First-principles data

formula & symmetry & case & functional & remark & result & experiment \\
\hline
tetragonal BaSrF4 & P4/nmm, #129 & - & DFT-PBEsol & doubtful & hole effective mass m_h* harmonically averaged over directions 3.438 m_0 & - \\
TaNb7N8 & Fmm2 & - & revTPSS & - & N(E) within ~0.4 eV of E_F 0.109 states/eV per atom & - \\
trigonal Sn3Ge5 & P3m1, #156 & at 0.5 GPa & GFN1-xTB (tight binding) & without LO-TO splitting & highest-frequency Γ mode without LO–TO splitting 239 cm⁻¹ & - \\
orthorhombic GaP & Fmm2, #42 & - & DFT-PBEsol & doubtful: the gap is so narrow that the bands may be crossed or inverted & theoretical direct gap E_g,dir 0.978 eV & GaP (F-43m): smallest direct gap = 2.78 eV (E0 end point of the alloy series) \\
trigonal CuZn5O6 & P3m1, #156 & - & SevenNet-l3i5 (machine-learned potential) & - & Hill shear modulus 29.28 GPa; Young's modulus E in the Hill approximation 81.55 GPa; elastic stiffness constant C11 177.6 GPa; elastic stiffness constant C12 117.9 GPa; elastic stiffness constant C13 96.16 GPa; elastic stiffness constant C33 166.2 GPa & - \\
trigonal Si3C & P3m1, #156 & at 1.5 GPa & MEAM (force field) & doubtful: it relaxed to a cell whose proportions differ from the given one's by over 8% & cell volume per atom 14.9 Å^3/atom & - \\
cubic HfSe2 & Fm-3m, #225 & - & DFT-PBE & - & N(E) within ~0.2 eV of E_F 0.270 states/eV per atom; avg. Fermi velocity v_F 4.565 10⁵ m/s & - \\
orthorhombic RuB2 & Pmmn, #59 & - & SCAN & - & N(E) within ~0.2 eV of E_F 0.196 states/eV per atom & - \\